We ran r2SCAN shifted to the HSE06 gap on orthorhombic Sr2ZnS3 [Pnma, no. 62] and found that its n(0) is 2.20, its electronic part of the relative permittivity (εel) is 4.85, its real part of the complex refractive index at 589 nm is 2.29, its zero-frequency electronic birefringence Δn(0) is 0.018, its Δn(589 nm) is 0.022 and its Abbe number is 19.
When tetragonal NbVMo4 [P4/mmm, no. 123] is calculated with r²SCAN, the CIELAB lightness L* is 81, the redness (a*) is -3, the colour coordinate b* is 1 and the C* (CIELAB color) is 3.
We ran r2SCAN+rVV10 on rhombohedral K3Ag3HgCl8 [R-3m, no. 166] and found that its Vzz(K) is -1.43 ×10²¹ V/m², its EFG asymmetry parameter η at the K site is 0.30, its unsigned quadrupole coupling constant (QCC) of K is 2.08 MHz, its highest nuclear quadrupole resonance frequency of potassium is 1.05 MHz, its Vzz(Ag) is 2.01 ×10²¹ V/m² and its EFG asymmetry parameter η at the Ag site is 0.00.
We ran GW (G₀W₀@r2SCAN) on 3R-MoTe2 [R3m, no. 160] and found that its calculated E_gap is 1.11 eV. When MoTe2 (P63/mmc) is measured, the band gap is 0.94 eV (room-temperature photoluminescence).
We ran r²SCAN on tetragonal Mg2Pd5Ag [I4/mmm, no. 139] and found that its spectral reflectance R(λ) at 450 nm is 57 %, its spectral reflectance R(λ) at 550 nm is 58 %, its spectral reflectance R(λ) at 633 nm is 58 % and its spectral reflectance R(λ) at 650 nm is 57 %.
We ran r²SCAN on monoclinic Sc2Zr3Ni4 [P21/c, no. 14] and found that its 3d orbital population per Sc atom (occupied states) is 1.8, its barycentre of the filled part of the Sc 3d band referenced to the Fermi energy is -1.77 eV, its 4d orbital population per Zr atom (occupied states) is 3.2, its barycentre of the filled part of the Zr 4d band referenced to the Fermi energy is -2.16 eV, its 3d orbital population per Ni atom (occupied states) is 8.8 and its barycentre of the filled part of the Ni 3d band referenced to the Fermi energy is -2.31 eV.
We ran r²SCAN on orthorhombic MgAl [Cmcm, no. 63] and found that its CIELAB lightness L* is 93, its redness (a*) is 0.00, its colour coordinate b* is 0.00 and its C* (CIELAB color) is 0.00.
When cubic ordered Cu3Ta0.5Nb0.5Se4 [F-43m, no. 216] is calculated with r2SCAN shifted to the HSE06 gap, the n(0) is 2.67, the electronic part of the relative permittivity (εel) is 7.15, the real part of the complex refractive index at 589 nm is 2.96, the E_onset (direct absorption, α = 1/μm) is 2.75 eV, the calculated blueshift of the absorption onset from the bandgap is 0.45 eV and the E_onset (direct absorption, α = 10/μm) is 2.98 eV.